copper iron tin sulfide (Cu2FeSnS4) (Fmm2), +3% (001) biaxial strain, out-of-plane dimension fixed by PBE -> computed energy gap 0.00 eV [measured: unstrained Cu2FeSnS4 (tetragonal stannite, I-42m): band gap = 1.32 eV (powder, UV-Vis-NIR absorption)]
MoSeTe (P-6m2), (0001)-plane biaxial strain: -0.75% by HSE06@PBE -> computed energy gap 1.00 eV
GeSb2Te4, nanosheet, isotropic in-plane strain of +1.5% by HSE06@PBE -> computed energy gap 0.61 eV
thallium gold copper oxide (Tl2AuCuO2) (C2/m) by PBEsol -> computed energy gap 0.65 eV
Zn3Cd2SeTe4 (R3m), under an applied pressure of 2 GPa by LDA+U -> computed energy gap 0.49 eV
Ni5AuSn2 intermetallic (Amm2), fixed Cu5AuSn2 cell by PBE -> computed energy gap 0.00 eV
argutite (GeO2), uniaxial strain ε = +1.6% along [100] by HSE06@PBE -> computed energy gap 3.39 eV [measured: unstrained GeO2 (rutile, P42/mnm): band gap = 4.6 eV (single crystal, spectroscopic ellipsometry)]
In2TeSe, sheet by HSE06@PBE -> computed energy gap 1.78 eV